| formula | symmetry | case | functional | remark | result | lab value |
|---|---|---|---|---|---|---|
| Al₂GaP₂As | P3m1 | under 2 GPa | PET-OMat-S (machine-learned potential) | - | lattice thermal conductivity at room temperature, averaged over x, y and z 39.76 W/mK; in-plane (⊥ c) lattice thermal conductivity at room temperature 43.67 W/mK; κ_ph ∥ c at room temperature 31.96 W/mK; average lattice thermal conductivity of the isotopically pure crystal at room temperature 40.33 W/mK | - |
| scheelite-type calcium molybdate | I4₁/a | - | GGA-PBEsol | - | lattice thermal conductivity at room temperature, averaged over x, y and z 2.750 W/mK; in-plane (⊥ c) lattice thermal conductivity at room temperature 2.815 W/mK; κ_ph ∥ c at room temperature 2.619 W/mK; average lattice thermal conductivity of the isotopically pure crystal at room temperature 2.774 W/mK | thermal conductivity 0.04 W/(cm K) (scheelite, single crystal), thermal conductivity 3.95 W/(m K) (in the basal plane, 295 K, quoted from Flournoy and Brixner 1965), thermal conductivity 3.8 W/(m K) (tetragonal, along c, 300 K) |
| AlAuSe₂ | P4₂/m | - | GGA-PBEsol | doubtful | lattice thermal conductivity at room temperature, averaged over x, y and z 1.566 W/mK; in-plane (⊥ c) lattice thermal conductivity at room temperature 0.792 W/mK; κ_ph ∥ c at room temperature 3.113 W/mK; average lattice thermal conductivity of the isotopically pure crystal at room temperature 1.577 W/mK | - |
| TiSi₃O₈ | Cmmm | - | PET-MAD-S 1.6 (machine-learned potential) | - | lattice thermal conductivity at room temperature, averaged over x, y and z 25.46 W/mK; average lattice thermal conductivity of the isotopically pure crystal at room temperature 25.75 W/mK | - |